compound; space group; system; functional; remark; result; lab value
TiSnPt2S8; No. 12; uniaxially strained by -0.8% along [001]; GGA-PBEsol; -; "ΔE vs. the undeformed cell 0.328 meV atom⁻¹; σ (uniaxial, tension positive) -0.560 GPa"; -
PtPd7; Cmmm; +3% uniaxial strain along [001], other dimensions held; EAM (force field); -; "ΔE vs. the undeformed cell 9.011 meV atom⁻¹; σ (uniaxial, tension positive) 6.222 GPa"; -
Hf3Zr3GeSi2; P-62m; +0.5% biaxial strain in the (11-20) plane; GGA-PBEsol; doubtful; density of states N(E) averaged over approximately EF ± 0.2 eV 0.602 states/eV per atom; -
Li5SbO5; No. 12; in the unit cell of Li5BiO5; HSE; -; "mean nearest-neighbor separation 1.996 angstrom; average Sb-site bond length (6 nearest neighbors) 2.014 angstrom"; -
MnFeNi6; No. 123; -; MEAM (force field); -; "modulus of rigidity (Hill average) 82.12 GPa; E_VRH 213.9 GPa; stiffness matrix element C11 259.6 GPa; stiffness matrix element C12 140.5 GPa; stiffness matrix element C13 140.6 GPa; stiffness matrix element C33 261.2 GPa"; -
PuTl3; No. 221; -; GGA-PBEsol; -; "density ρ 13.84 g/cm³; mean nearest-neighbor separation 3.313 angstrom; unit-cell parameter a 4.685 angstrom; average Tl-site bond length (12 nearest neighbors) 3.313 angstrom"; PuTl3 (disordered Mg type, P63/mmc): density 12.4 g/cm³ (from X-ray cell)
Sc8Te3Se9; No. 5; +3% isotropic strain within the (010) plane; HSE; -; "maximum distance from Te to its first-shell neighbors 2.980 angstrom; lattice strain perpendicular to the (010) planes -1.802 %"; -
Ge3Cl4Br2; No. 164; -; HSEsol; -; theoretical lowest direct bandgap 3.204 eV; -
MgCu2GeTe4; No. 38; -; HSE; -; density of states N(E) averaged over approximately EF ± 0.2 eV 0.172 states/eV per atom; -
MgCd2HgSe4; No. 156; -; HSE; -; "stiffness matrix element C33 81.15 GPa; stiffness matrix element C44 14.16 GPa; polycrystalline Poisson's ratio ν (Hill average) 0.353; speed of sound (longitudinal, polycrystalline) 3.587 km/s; polycrystalline transverse sound velocity 1.708 km/s; Debye temperature from elastic constants 187.3 K"; -
BiAs7S12; Pm; -1.6% biaxial strain in the (010) plane; r2SCAN+D3(BJ); -; volume 22 A^3/atom; -
gamma-manganese sulfide; No. 186; at p = 0.5 GPa; HSE; not the ground state; maximum site-projected spin moment 4.513 μB; MnS (wurtzite, P63mc) at ambient pressure: ordered moment 5 μB (for Mn)
D0a MoNi3; -; -; SevenNet-0 (machine-learned potential); -; heat of formation -0.2 eV atom⁻¹; -
BaIn2Te4; No. 97; -; PET-OMat-S (machine-learned potential); -; heat of formation -0.8 eV atom⁻¹; -
Cu2ZnSiS3Te; No. 9; -; PET-OMat-S (machine-learned potential); -; volume 20 A^3/atom; -
CoAg4Cu3; P3m1; -; MACE-MPA-0 (machine-learned potential); -; heat of formation 0.2 eV atom⁻¹; -
WSb2; No. 58; -; LAK; -; density of states N(E) averaged over approximately EF ± 0.2 eV 0.746 states/eV per atom; -
CrV3P4; No. 6; -2% isotropic strain within the (001) plane; r²SCAN; -; volume 13 A^3/atom; -
YPdAl5; P4/mmm; +1% uniaxial strain along [100]; r2SCAN+D3(BJ)-ATM; -; volume 18 A^3/atom; -
ErZrBi; No. 129; at p = 4.5 GPa; GGA-PBEsol; doubtful: the cells may be in different spin or electronic states, so their differences needn't come from the stated change; "density of states N(E) averaged over approximately EF ± 0.2 eV 3.296 states/eV per atom; spin polarization near the Fermi level -79.72 %; maximum site-projected spin moment 2.431 μB"; -
EuAgSeF; No. 129; -; GGA-PBEsol; -; theoretical bandgap 0.0 eV; band gap 2.11 eV (powder, diffuse reflectance spectroscopy)
AgAu2InSn2; No. 115; -; SevenNet-0 (machine-learned potential); -; volume 24 A^3/atom; -
CoNi2Al8; No. 2; -; GGA-PBEsol; doubtful: it relaxed to a cell whose proportions differ from the given one's by over 8%; softest optical mode frequency at q = 0 (negative if unstable) 84.11 cm-1; -
LaPt; No. 194; -; BEEF-vdW; -; heat of formation -1.1 eV atom⁻¹; LaPt (Cmcm): formation enthalpy -199 kJ/mol (298 K, high temperature calorimetry)